Computed values

At the GGA-PBE level, intermetallic WMo$_2$Ni$_2$ (C2/m, No. 12) (+1% uniaxial deformation along [100]) shows a volume of 14 Å³/atom.
When PtSe2 (P-3m1) is measured, the volume is 20.18 Å³/atom (diffraction). According to r2SCAN+rVV10, 1T-PtSe$_2$ (remark: doubtful: it relaxed to a cell whose proportions differ from the given one's by over 8%) has a volume of 21 Å³/atom.